First-principles data

Formula, Space group, Case, Theory, Remark, Highest zone-center phonon frequency [cm-1], observed
9R-barium ruthenium trioxide, -, +5.4% [1-100]/[11-20] shear strain, PET-OMat-S (machine-learned potential), without LO-TO splitting, 616, "unstrained BaRuO3 (9-layer polytype, R-3m): highest zone-centre phonon = 625 cm⁻¹ (single crystal, 300 K, Raman scattering)"
Pb3GeS3Se, No. 47, -, DFT (PBEsol), without LO-TO splitting, 204, -